Calculated properties

Task: estimate the r²SCAN result for rhombohedral Ga2AlInO4 (space group R-3m, #166) (2:2 superlattice).
Answer: theoretical band gap 0.00 eV

Q: What does GGA-PBEsol give for orthorhombic Hf2Ta2WRu (space group Pmm2, #25) (2:2 superlattice)?
A: The volume is 17.4 Å³/atom.

Q: What does rev-vdW-DF2 give for rhombohedral NbVSe4 (space group R3m, #160) (1:1 superlattice)?
A: The formation energy is -0.78 eV/atom.

Task: estimate the r²SCAN result for monoclinic La2PdPtGa2N2 (space group P2_1/m, #11) (2:2 superlattice).
Answer: density 8.792 g/cm³, mean distance to the nearest neighbour 2.179 Å, lattice constant a 7.908 Å, lattice constant b 3.958 Å, lattice constant c 9.011 Å and β of the conventional cell 90.06 °

Q: What does PET-OMAD-S (machine-learned potential) give for trigonal Cs2BiSbS4 (space group P3m1, #156) (3:3 superlattice)?
A: The volume is 28.9 Å³/atom.

Task: estimate the r²SCAN result for YSF (space group C2/m).
Answer: volume 19.4 Å³/atom
When YSF (P63/mmc) is measured, the volume is 19.88 Å³/atom (diffraction).

Task: estimate the HSE result for AuIn2Sn2Sb (space group P2/m) (1 + 1 superlattice) (remark: doubtful: it includes the strain energy of another functional's geometry).
Answer: formation energy -0.01 eV/atom

Q: What does SevenNet-l3i5 (machine-learned potential) give for CsAg2IBrCl (space group Amm2) (1 + 1 superlattice)?
A: The elastic Debye temperature is 92.50 K.

Task: estimate the r²SCAN result for Au5Sn (space group R32).
Answer: density of states within about 0.4 eV of the Fermi level 0.274 states/eV per atom

Task: estimate the r²SCAN result for NbAsP (space group Cm).
Answer: formation energy -0.68 eV/atom

Q: What does GGA-PBEsol give for CrB-type yttrium monosilicide?
A: The density of states within about 0.4 eV of the Fermi level is 0.542 states/eV per atom.

Q: What does optB86b-vdW give for tetragonal NbMo3 (space group P4/mmm, #123)?
A: The volume is 16.1 Å³/atom.

Q: What does GW (G₀W₀@HSE06) give for tetragonal Zn2SnGeAs4 (space group I-4, #82) (1:1 superlattice) (remark: doubtful: a label or description may not fit the structure that was computed)?
A: The theoretical band gap is 1.02 eV.

Q: What does GGA-PBEsol give for Hf2CdC (space group Cmcm)?
A: The density of states within about 0.4 eV of the Fermi level is 0.384 states/eV per atom.

Task: estimate the r²SCAN result for rhombohedral Cd3MgSe2S2 (space group R3m, #160) (2:2 superlattice).
Answer: volume 26.4 Å³/atom

Q: What does MS0 give for trigonal LiYbAg2Sb2 (space group P-3m1, #164) (remark: doubtful: it includes the strain energy of another functional's geometry)?
A: The formation energy is -0.54 eV/atom.

Task: estimate the GGA-PBEsol result for cubic Rh3Co (space group Pm-3m, #221) (remark: doubtful).
Answer: net magnetic moment 0.68 μB/atom

Task: estimate the GGA-PBEsol result for In (space group I4/mmm).
Answer: density 7.392 g/cm³, mean distance to the nearest neighbour 3.227 Å, lattice constant a 3.813 Å, lattice constant c 3.548 Å and mean distance from In to its 10 nearest neighbours 3.292 Å
Experiment gives In (I4/mmm) a density of 7.28 g/cm³ (298 K, from structural data) and a = 4.598 Å (tetragonal, 298 K, face-centred cell).

Task: estimate the r²SCAN result for monoclinic InBi (indium bismuthide) (space group P2_1/m, #11) (2:2 superlattice) (remark: doubtful).
Answer: density of states within about 0.4 eV of the Fermi level 0.308 states/eV per atom

Q: What does GGA-PBEsol give for orthorhombic TaIrP (space group Pnma, #62)?
A: The formation energy is -0.72 eV/atom.

Task: estimate the evGW0@r2SCAN result for tetragonal GeSeS (space group P-4m2, #115) (2:2 superlattice).
Answer: theoretical band gap 1.48 eV

Q: What does PET-MAD-S 1.6 (machine-learned potential) give for tetragonal KNaTe (space group P4/nmm, #129)?
A: The formation energy is -1.23 eV/atom.

Q: What does r2SCAN+rVV10 give for tetragonal YNi2Ge2 (space group P4/nmm, #129)?
A: The formation energy is -0.74 eV/atom.

Task: estimate the AM05 result for Ag4Pb2Se3S3 (space group Cm) (2 + 2 superlattice) (remark: doubtful: it includes the strain energy of another functional's geometry).
Answer: formation energy -0.06 eV/atom

Task: estimate the SCAN+rVV10 result for trigonal ZnCd5Se2Te4 (space group P3m1, #156).
Answer: mean electron effective mass 0.08 m_e

Q: What does GGA-PBEsol give for tetragonal BaFeCoP2 (space group I-4m2, #119)?
A: The elastic constant C33 is 137.8 GPa, the elastic constant C44 is 60.24 GPa, the Poisson's ratio (Hill average) is 0.228, the longitudinal speed of sound in a polycrystal is 5.620 km/s, the transverse speed of sound in a polycrystal is 3.337 km/s and the elastic Debye temperature is 427.3 K.

Task: estimate the HSE result for monoclinic ordered Hg0.5Zn0.5S (space group Cm, #8).
Answer: lattice constant a 13.27 Å, lattice constant b 3.987 Å, lattice constant c 6.983 Å, density 6.017 g/cm³, mean distance to the nearest neighbour 2.404 Å and β of the conventional cell 99.58 °

Task: estimate the GGA-PBEsol result for hexagonal NbMoN2 (space group P6_3/mmc, #194).
Answer: volume 10.2 Å³/atom

Q: What does GGA-PBEsol give for orthorhombic LiCu2Pd2In (space group Imm2, #44) (1:1 superlattice)?
A: The volume is 15.1 Å³/atom.

Task: estimate the GGA-PBEsol result for MgZnPd6Cu4 (space group P-3m1) (1 + 1 superlattice).
Answer: formation energy -0.34 eV/atom

Q: What does GGA-PBEsol give for tetragonal RuCoCuGa (space group P4mm, #99)?
A: The density of states within about 0.4 eV of the Fermi level is 1.080 states/eV per atom, the spin polarisation near the Fermi level is -38.13 % and the largest spin moment on one atom is 1.105 μB.

Task: estimate the PBEsol+DMFT result for cubic Co3Al (space group Fm-3m, #225).
Answer: largest lasting moment of a d shell in the paramagnet 1.539 μB, largest instantaneous moment of a d shell 1.845 μB and mass enhancement of the quasiparticles 4.601